In4Ga2P3As3 [P3m1], at 2 GPa; PET-OMat-S (machine-learned potential) (remark: without LO-TO splitting); top optical phonon: 353 cm⁻¹
Ba4SeTe3 [Cmmm]; CAM-B3LYP (remark: without LO-TO splitting); top optical phonon: 122 cm⁻¹
chalcopyrite ZnGeSb2 [I-42d]; PET-OMAD-S+D3(BJ) (machine-learned potential) (remark: without LO-TO splitting); top optical phonon: 231 cm⁻¹
IrCuAl2 [P4/mmm]; GAM (remark: without LO-TO splitting); top optical phonon: 389 cm⁻¹
SnZrSiGeO7 [P1]; DFT-HSE06 (remark: without LO-TO splitting); top optical phonon: 964 cm⁻¹
Cd2HgBeS4 [Pmm2]; DFT-PBEsol (remark: without LO-TO splitting); top optical phonon: 522 cm⁻¹
ZrTi2S5Se [P3m1]; rVV10 (remark: without LO-TO splitting); top optical phonon: 354 cm⁻¹
Si3GeTe4I4 [P1], under biaxial strain of -0.75% in the (010) plane; PET-OMat-S+D3(BJ) (machine-learned potential) (remark: without LO-TO splitting); top optical phonon: 466 cm⁻¹
CsTlIn2Cl4 [P2/m]; DFT-PBEsol (remark: without LO-TO splitting); top optical phonon: 157 cm⁻¹
CaF2-type PtAl2, under uniaxial strain of -3.6% in the [001] direction; DFT-HSE06 (remark: without LO-TO splitting); top optical phonon: 333 cm⁻¹
LiSi2As3 [Imm2], on the lattice of LiSi2P3; SevenNet-l3i5 (machine-learned potential) (remark: without LO-TO splitting); top optical phonon: 566 cm⁻¹
hexagonal Al4SiC4, uniaxial strain ∥ [11-20]: +2.25%, transverse dimensions constant; DFT-PBEsol (remark: without LO-TO splitting); top optical phonon: 884 cm⁻¹
WRu4Al3 [I4/mmm]; MACE-MPA-0 (machine-learned potential) (remark: without LO-TO splitting); top optical phonon: 330 cm⁻¹
TaV2SiC4 [P3m1]; DFT-HSE06 (remark: without LO-TO splitting); top optical phonon: 765 cm⁻¹
Ca3SiO [Imma]; BEEF-vdW (remark: without LO-TO splitting); top optical phonon: 369 cm⁻¹
TiNbVBi [I4/mmm]; HISS (remark: without LO-TO splitting); top optical phonon: 268 cm⁻¹
NiMoO3 [R-3], under biaxial strain of +1% in the (0001) plane; PET-OMat-S (machine-learned potential) (remark: doubtful: it relaxed to a cell whose proportions differ from the given one's by over 8%; without LO-TO splitting); top optical phonon: 600 cm⁻¹
ZrSn3S6Se2 [C2/m]; DFT-PBEsol (remark: without LO-TO splitting); top optical phonon: 312 cm⁻¹
Ga3PAs2 [Imm2]; DFT-PBEsol (remark: without LO-TO splitting); top optical phonon: 354 cm⁻¹
Pt4AlGa3Ge4 [P-43m], under uniaxial strain of +1% in the [001] direction; DFT-PBEsol (remark: without LO-TO splitting); top optical phonon: 276 cm⁻¹
HfTiZn2 [P4mm]; DFT-HSE06 (remark: without LO-TO splitting); top optical phonon: 252 cm⁻¹
α-N [Pa-3], P = 4.5 GPa; vdW-DF3-opt1 (remark: without LO-TO splitting); top optical phonon: 2388 cm⁻¹ [experimental value: N2 (Pa-3) at ambient pressure: highest zone-centre phonon 2328 cm⁻¹ (Raman)]
Li5InO4 [C2/m]; DFT-r2SCAN (remark: without LO-TO splitting); top optical phonon: 651 cm⁻¹
zincblende SiGe [F-43m], uniaxial strain ∥ [001]: +3.6%, transverse dimensions constant; DFT-r2SCAN (remark: without LO-TO splitting); top optical phonon: 401 cm⁻¹ [experimental value: Si0.5Ge0.5 (diamond-type random alloy, Fd-3m): highest zone-centre phonon 490 cm⁻¹ (film, 300 K, Raman scattering)]